crystal	space group	system	theory	volume [Å³ per atom]	lab value
BaAs₃	C2/m, monoclinic	+1.6% biaxial strain in the (001) plane	PET-OMAD-S (machine-learned potential)	27.3	-
CoGa2	P4/mmm	-	r²SCAN	14.6	-
In₃Al₂AsSb₄	R3m, rhombohedral	-	GGA-PBEsol	31.0	-
Nb4Mo3Pt	Pmmm	+4.5% biaxial strain in the (001) plane	HSE	17.2	-
In₂Al₄P₃As₃	P3m1, trigonal	-1% biaxial strain in the (0001) plane	HSE	23.1	-
rock-salt CaO	Fm-3m	+0.8% uniaxial strain along [110]	r²SCAN	13.8	unstrained CaO (Fm-3m): volume = 13.92 Å³/atom (298 K, diffraction)
CdZn₂Te₃	Cc, monoclinic	-1.5% biaxial strain in the (001) plane	bond-order (force field)	28.9	-
NaO2Cl	Cmcm	-	GGA-PBEsol	15.1	-
rubidium aluminate (RbAlO₂)	I-42d, tetragonal	-	HSE	15.6	RbAlO2 (Fd-3m): volume = 15.47 Å³/atom (diffraction)
MnReIr10	C2/m	-	MACE-MPA-0 (machine-learned potential)	14.4	-
zinc-blende AlAs	F-43m	+1% biaxial strain in the (111) plane	r2SCAN+D4	23.0	unstrained AlAs (F-43m): volume = 22.67 Å³/atom (diffraction)
nickel monogermanide (NiGe)	P4/nmm, tetragonal	-	SevenNet-l3i5 (machine-learned potential)	13.3	NiGe (Pnma): volume = 13.40 Å³/atom (diffraction)
ScAl₃N₄	P3m1, trigonal	+0.5% biaxial strain in the (0001) plane	vdW-DF2	12.0	-
Cs₂ZnO₂	I4/mmm, tetragonal	-	OFR2	25.9	-
Y₂AlSi₂	Immm, orthorhombic	+0.5% biaxial strain in the (001) plane	PET-OMAD-S (machine-learned potential)	20.0	unstrained Y2AlSi2 (Immm): volume = 20.17 Å³/atom (diffraction)
Cs₂TlInTe₂	Pm, monoclinic	1 + 1 superlattice	r²SCAN	45.8	-